First-principles data

PBEsol0 gives GaInSb2 (space group Pmn21, No. 31) a calculated bandgap of 0.94 eV. When Ga0.5In0.5Sb (alloy, F-43m) is measured, the band gap is 0.43 eV.

CHGNet 0.3.0+D3(BJ) (machine-learned potential) predicts that AsI3 (space group R-3) has an atomic volume of 36.9 Å³ per atom. Measurements on AsI3 (R-3) find a volume of 40.19 Å³/atom (diffraction).

PET-OMat-S (machine-learned potential) gives Ge4S2SeTe (space group Pm, No. 6) (remark: doubtful: it includes the strain energy of another functional's geometry) a formation energy from the elements of -0.17 eV/atom.

r2SCAN gives Ge5N8Si (space group R-3m, No. 166) (uniaxial [1-100] strain of -3.6%) an atomic volume of 9.4 Å³ per atom.

r2SCAN predicts that HfO6SnSr2 (space group P4/mmm, No. 123) has a calculated min. direct gap of 3.871 eV.

LAK gives AlO4Ta (space group Pbcn, No. 60) (remark: doubtful: it includes the strain energy of another functional's geometry) a formation energy from the elements of -3.30 eV/atom.

PBE gives Ag3Cu2NiSn2 (space group Amm2, No. 38) an atomic volume of 17.3 Å³ per atom.

PBE gives MnCoFe6 (space group Pmm2) (at 16 GPa) an electronic density of states near the Fermi level (within about 0.2 eV) of 1.184 states/eV per atom.

PBE predicts that VNb2TaO8 (space group P2/m) (-1.5% biaxial strain in the (100) plane, other dimensions held) has an average nearest-neighbor distance of 1.961 Å.

PBE gives NaSb2Zn4 (space group R-3m, No. 166) an atomic volume of 22.9 Å³ per atom.

LDA gives Co8NbTa3 (space group P3m1, No. 156) a formation energy from the elements of -0.30 eV/atom.

r2SCAN predicts that As2O3Y4 (space group P-6m2, No. 187) has an atomic volume of 19.1 Å³ per atom.

PBEsol gives Au3InO2 (space group Pmma, No. 51) an electronic density of states near the Fermi level (within about 0.4 eV) of 0.207 states/eV per atom.

PBEsol gives delafossite CuRhO2 (space group R-3m) (remark: doubtful) an orientationally averaged electronic relative permittivity εr,∞ of 12.01 and a directionally averaged long-wavelength refractive index of 3.465.

r²SCAN+D3(BJ) predicts that Br6KRbSe (space group P42/mmc, No. 131) (remark: doubtful: it includes the strain energy of another functional's geometry) has an energy relative to the I-4m2 ordering of -0.236 meV atom⁻¹.

PBEsol gives Ge4Si3 (space group R3m) (-1.2% biaxial strain in the (0001) plane) a unit cell dimension a of 3.884 Å, a unit cell dimension c of 67.72 Å, a calculated density of 4.221 g/cm^3, an average nearest-neighbor distance of 2.382 Å, a smallest first-neighbour distance of germanium of 2.383 Å and a longest Ge bond length in the first coordination shell of 2.449 Å.